With r2SCAN+rVV10, we obtain for Sn₅O₈ [P2₁/c] an average volume per atom of 14.1 Å3/atom. Calculations on La6MoO12 [R-3] with r²SCAN yield an average volume per atom of 16.0 Å3/atom. Calculations on the (311) surface of Zr2SnN4 [Fd-3m] with r2SCAN+rVV10 yield a specific surface energy of 1.91 J m-2. With GGA-PBEsol, we obtain for LiTiPt₂ [Fm3̄m] a heat of formation of -0.80 eV atom⁻¹. With GGA-PBEsol, we obtain for a (105) slab of Zr₂N [I4₁/amd] a work function Φ of 2.91 eV. Calculations on Sr3LaAl8 [Cmcm] with r²SCAN yield a heat of formation of -0.34 eV atom⁻¹. Calculations on Ca₄V₂O₉ [P2₁/c] with the study of doping limits (r2SCAN, against HSE06's band edges) yield an E_CBM − E_pin for n-type doping of 0.79 eV. Calculations on CsTbS₂ [R3̄m] with HSE (remark: 4f levels left out) yield a calculated Eg^dir of 3.59 eV and a calculated band gap with SOC of 2.93 eV. With r²SCAN, we obtain for alpha-IrSn₄ (nonmagnetic calculation) an average volume per atom of 23.3 Å3/atom. Experimentally, IrSn4 (I41/acd) has a volume of 22.66 Å³/atom (diffraction). Calculations on Ga₈SbAs₇ [F4̄3m] with r²SCAN yield an average volume per atom of 23.5 Å3/atom. With the study of adsorption in HSE06 (starting from r2SCAN+rVV10's structures), we obtain for a (110) slab of HgCd₂Te₃ [Cmc2₁] a DFT-HSE06 adsorption energy of atomic oxygen of 2.35 eV, a DFT-HSE06 adsorption energy of atomic sulfur of 0.92 eV and an E_ads(O) − E_ads(S) (HSE06) of 1.43 eV. Calculations on BiInF₈ [P1̄] with HSE06+D3 yield a heat of formation of -2.12 eV atom⁻¹. With r²SCAN, we obtain for YScGa2 [Cmcm] a crystal density of 5.19 g/cm3, an energy relative to competing phases of 113 meV/atom, a cohesion energy of 4.08 eV atom⁻¹ and a density of states at the Fermi level of 0.61 per eV per atom. With the study of a defect in HSE06 (on r2SCAN's structures), we obtain for a F-for-O substitution in beta-pentalithium aluminate an EC − ED of the dopant (HSE06) of 1.10 eV, an EA − E_VBM of the defect (HSE06) of 5.68 eV and a deepest defect level from the nearest band edge (HSE06) of 1.10 eV. With r2SCAN+rVV10, we obtain for Rh₃Te₈ [R3̄] a crystal density of 8.19 g/cm3, an energy relative to competing phases of -19 meV/atom, a cohesion energy of 3.82 eV atom⁻¹ and a density of states at the Fermi level of 0.30 per eV per atom. With r2SCAN+D4, we obtain for a (101) slab of AlTe₃ [Ibam] (remark: perhaps lowered by a distortion) a specific surface energy of 0.16 J m-2.